First-principles data

compound; symmetry; case; experiment; theory; volume [Å³ per atom]
tetragonal CsO2; I4/mmm; +2% biaxial strain in the (110) plane; unstrained CsO2 (I4/mmm): volume 24.55 Å³/atom (diffraction); CHGNet 0.3.0 (machine-learned potential); 26.2
φ-AgIn2; -; -; volume 22.17 Å³/atom (diffraction); r²SCAN; 22.5
C15 LaPt2; Fd-3m; -; volume 19.58 Å³/atom (diffraction); PBEsol; 19.4
SrCa2NBi; P4/mmm; -; -; PBEsol; 24.5
zincblende cadmium sulfide; -; under 2 GPa pressure; CdS (F-43m) at ambient pressure: volume 24.81 Å³/atom (diffraction); PBEsol; 23.9
β-tin; I4_1/amd; under 4 GPa pressure; Sn (I41/amd) at ambient pressure: volume 27.05 Å³/atom (diffraction); GFN1-xTB (tight binding); 21.5
cubic indium phosphide; F-43m; (111)-plane biaxial strain: +1.5%; unstrained InP (F-43m): volume 25.03 Å³/atom (diffraction); PBEsol; 25.9
cubic potassium tantalate; -; (001)-plane biaxial strain: -2.4%; unstrained KTaO3 (Pm-3m): volume 12.69 Å³/atom (298 K, diffraction); r²SCAN; 12.3
IrCu; P4/mmm; -; -; LDA; 12.6
Ti2CN; P4/mmm; -; -; PBE; 9.9
rocksalt lanthanum monotelluride; Fm-3m; (111)-plane biaxial strain: -4.5%; unstrained LaTe (Fm-3m): volume 33.11 Å³/atom (diffraction); MACE-MPA-0 (machine-learned potential); 33.2
cubic perovskite cesium cadmium bromide; -; -; volume 30.28 Å³/atom (diffraction); PBE; 35.6